DFT results

SCAN run on tetragonal NiPtAgAl (P4mm) (remark: doubtful: it includes the strain energy of another functional's geometry) finished: E_form = -0.3 eV atom⁻¹
PBE+D3(BJ) run on WReSSe3 (P3m1) finished: E_form = -0.4 eV atom⁻¹
SCAN run on Al5NP4 (Imm2) (remark: doubtful: it includes the strain energy of another functional's geometry) finished: E_form = -0.8 eV atom⁻¹
PBE run on tetragonal WTiGe2Si2 (P4mm) (remark: doubtful: it includes the strain energy of another functional's geometry) finished: E_form = -0.2 eV atom⁻¹
PBEsol run on tetragonal AsGa2AlP4 (P-4m2) finished: E_form = -0.1 eV atom⁻¹
PBEsol run on trigonal Sr3GeSe (P3m1) finished: E_form = -0.9 eV atom⁻¹
LDA run on VCl (Fm-3m) (remark: not the ground state; doubtful) finished: E_form = 0.1 eV atom⁻¹
PBE run on rhombohedral BiRuTi2O6 (R3) (remark: doubtful: it includes the strain energy of another functional's geometry) finished: E_form = -1.8 eV atom⁻¹
SevenNet-0 (machine-learned potential) run on rhombohedral Ba3Mg2CdB3O9F3 (R3) finished: E_form = -2.8 eV atom⁻¹
r²SCAN run on orthorhombic PdSn4 (Ccce) (remark: doubtful: it includes the strain energy of another functional's geometry) finished: E_form = -0.2 eV atom⁻¹; vs measured: formation enthalpy = -135 kJ/mol
r²SCAN run on monoclinic ordered Sn0.5Si0.5O2 (P2_1) (remark: doubtful: it includes the strain energy of another functional's geometry) finished: E_form = -2.3 eV atom⁻¹
PBEsol run on trigonal Mn2CuSSe2 (P3m1) finished: E_form = -0.3 eV atom⁻¹
r²SCAN run on monoclinic TiMo2SnS8 (C2/m) finished: E_form = -0.8 eV atom⁻¹
PBEsol+D3(BJ) run on rhombohedral CdZnAsCl (R3m) finished: E_form = -0.2 eV atom⁻¹
SCAN run on rhombohedral Ga4I7 (R-3m) (remark: doubtful: it includes the strain energy of another functional's geometry) finished: E_form = -0.5 eV atom⁻¹
r2SCAN+rVV10 run on cubic BaSrZrSnO6 (F-43m) finished: E_form = -3.1 eV atom⁻¹